formula, symmetry, experiment, method, result
F5FeSr, Cm, -, HSE, maximum absolute local magnetic moment on Fe (atomic-sphere integration) 4.05 μB; maximum absolute local magnetic moment on F (atomic-sphere integration) 0.12 μB
KMn5Cl12, P21/m, -, HSE, maximum absolute local magnetic moment on Mn (atomic-sphere integration) 4.52 μB
Br5InU, C2/c, -, HSE, maximum absolute local magnetic moment on U (atomic-sphere integration) 1.94 μB
MgMnO5P, Cc, -, HSE, maximum absolute local magnetic moment on Mn (atomic-sphere integration) 3.29 μB
CNiO3, Pnma, "CNiO3 (R-3c): ordered moment = 1.9 μB (for Ni, at 4.5 K, by neutron diffraction, on a powder)", HSE, maximum absolute local magnetic moment on Ni (atomic-sphere integration) 1.74 μB
CoF5Mg, P21/c, -, HSE, maximum absolute local magnetic moment on Co (atomic-sphere integration) 3.17 μB; maximum absolute local magnetic moment on F (atomic-sphere integration) 0.14 μB
NbO4V, C2, -, HSE, maximum absolute local magnetic moment on V (atomic-sphere integration) 1.54 μB
O2Y, P-1, -, HSE, maximum absolute local magnetic moment on O (atomic-sphere integration) 0.31 μB